Computed values

With DFT-r2SCAN, we obtain for the (110) face of CdSiP2 [I-42d, no. 122] an ionization potential (IP) of 5.73 eV.
With DFT-r2SCAN, we obtain for β′-MoO3 an atomic volume of 13.4 Å³ per atom. When it is measured, the volume is 13.18 Å³/atom (diffraction).
With Boltzmann equation in the hybrid HSE06, with Ge's mass set to 28.1, we obtain for Ni2GeO4 [Fd-3m] (temperature: 300, mass of: Ge, mass: 28.1) (remark: without scattering by spins) a κL along b at 300 K (BTE, HSE06, one element's mass modified) of 30.52 W/(m·K) and a c-axis κL at 300 K (HSE06, phonon BTE, one element's mass modified) of 30.52 W/(m·K).
With DFT-HSE06, we obtain for Zn4CdTe5 [P3m1, no. 156] a calculated VBM–CBM gap of 1.78 eV.